Computed values

Crystal & Space group & Case & Theory & Remark & Result & experiment \\
\hline
Mg$_2$SiO$_4$ & Cmc2$_1$ & Mn$_\text{Si}$ defect, 1 in 6 & DFT (r2SCAN) & - & calculated largest energy gap near the Fermi level 2.361 eV; calculated energy of the lowest unoccupied state relative to the highest occupied state 2.361 eV & undoped Mg2SiO4 (forsterite, Pnma): optical gap = 7.5 eV (single crystal, onset of absorption, possibly excitonic, band gap may be higher, optical transmission) \\
ordered W$_{0.25}$Mo$_{0.75}$S$_{0.5}$Te$_{1.5}$ & Cm & V$_\text{Te}^{0}$ defect (site 3 of 6), 24-atom cell, from the pure elements & DFT (LDA) & doubtful: it includes the strain energy of another functional's geometry & defect formation enthalpy ΔH$_f$ 3.16 eV & - \\
(11$\bar{2}$0)-oriented CoAg$_3$Cu$_2$ surface & P3m1 & 4.1 Å film & hybrid DFT (HSE06) & - & WF 4.19 eV & - \\
Ti$_2$Pt$_9$Pd & P4/mmm & - & hybrid DFT (HSE06) & - & density of electronic states g(E) within roughly 0.4 eV on either side of the Fermi level 0.560 states/eV per atom & - \\
Zr & Fm$\bar{3}$m & Zr$_\text{i}^{0}$ defect, 27-atom cell & r2SCAN+SOC & - & density of electronic states g(E) within roughly 0.4 eV on either side of the Fermi level 1.321 states/eV per atom & - \\
HfTiSe2Te2 & Cm & sheet, 3 layers & HSE06+D3(BJ) & - & WF 4.97 eV & - \\
CuN$_3$C$_3$H$_4$Cl & P$\bar{1}$ & Cu$_\text{C}^{0}$ defect (site 1 of 3), 24-atom cell & r2SCAN0 & doubtful & calculated largest energy gap near the Fermi level 2.499 eV & - \\
Sr$_3$SbO$_6$ & R$\bar{3}$ & - & DFT-PBEsol & - & density of electronic states g(E) within roughly 0.4 eV on either side of the Fermi level 0.843 states/eV per atom & - \\
orthorhombic CuGeO3 & Pmma & Au substituting for Ge, 1 in 6 & r2SCAN+rVV10 & not the ground state; doubtful: the cells may be in different spin or electronic states, so their differences needn't come from the stated change & calculated largest energy gap near the Fermi level 0.217 eV; calculated energy of the lowest unoccupied state relative to the highest occupied state 0.125 eV & undoped CuGeO3 (orthorhombic chain germanate, Pmma): band gap = 3.5 eV (optical absorption) \\
LaFe & R$\bar{3}$m & - & PBEsol+DMFT & - & largest lasting magnetic moment of any d shell in the paramagnetic regime 0.913 μB; largest instantaneous d-shell magnetic moment 1.978 μB & - \\
Sr$_2$Cu$_3$O$_5$ & Cmmm & Rb$_\text{Sr}$ defect, 1 in 8 & DFT (r2SCAN) & - & density of electronic states g(E) within roughly 0.4 eV on either side of the Fermi level 0.265 states/eV per atom & - \\
ordered Mg$_{0.4}$Cd$_{0.6}$S$_{0.2}$Se$_{0.8}$ & R3m & - & DFT (r2SCAN) & - & formation energy -1.06 eV per atom & - \\
(100)-oriented CoSn$_2$ surface & I4/mcm & 6.3 Å film & DFT (r2SCAN) & - & E$_{surf}$ 0.68 J/m2 & - \\
BaZnIn$_3$ & I4mm & - & DFT-PBEsol & - & formation energy -0.39 eV per atom & - \\
TaCrGe & - & (10$\bar{1}$0)-oriented film, about 12 Å thick (on the ordered crystal's own axes), with W for the outermost Ta & DFT (r2SCAN) & doubtful & calculated band gap 0.00 eV & - \\
LaRuIn4 & Pmma & - & PET-OMat-S (machine-learned potential) & - & arithmetic mean of the Voigt and Reuss shear moduli 33.25 GPa; E$_{Hill}$ 86.07 GPa; Poisson's ratio (Hill) 0.294; polycrystalline P-wave velocity 3.767 km/s; speed of sound (shear waves, polycrystal) 2.034 km/s; Debye temperature Θ$_D$ from the average sound velocity 234.1 K & - \\
In$_2$Ga$_4$Te$_3$Se$_3$ & Cm & - & r2SCAN+D3(BJ) & - & atomic volume 29.2 Å3/atom & - \\
Y$_2$Sc$_4$InN$_7$ & C2/m & V$_\text{Sc}^{0}$ defect (site 1 of 2), 42-atom cell & BEEF-vdW & doubtful: the moment doesn't fit the electron count, so bands are partly filled on this k-mesh & total spin moment m$_s$ of the cell 1.137 μB; largest atomic spin magnetic moment 0.114 μB & - \\
ordered AgAl$_{0.5}$Ga$_{0.5}$S$_2$ & I$\bar{4}$ & - & WC & doubtful: it includes the strain energy of another functional's geometry & energy of mixing ΔE$_{mix}$ (reference states: AgGaS$_2$ and AgAlS$_2$, both in space group I$\bar{4}$2d) 1.459 meV per atom & - \\
CuAg$_3$O$_4$ & Fmmm & - & DFT-PBEsol & - & atomic volume 13.4 Å3/atom & - \\
3C-SiC & F-43m & - & PBE0 & - & calculated largest energy gap near the Fermi level 2.949 eV; calculated energy of the lowest unoccupied state relative to the highest occupied state 2.949 eV & band gap = 2.36 eV (3C, 298 K) \\
(110)-oriented RuIrO$_4$ surface & I4$_1$md & 6.7 Å film & hybrid DFT (HSE06) & - & WF 6.12 eV & - \\
chalcopyrite MgSiP$_2$ & - & Nb$_\text{Si}$ defect, 1 in 10 & DFT (LDA) & doubtful: it includes the strain energy of another functional's geometry & energy of substitution 1.29 eV & - \\
MgPb3SnS5 & Cm & neutral Mg interstitial, 30-atom cell, from the pure elements & vdW-DF3-opt1 & doubtful: it includes the strain energy of another functional's geometry & defect formation enthalpy ΔH$_f$ 0.18 eV & - \\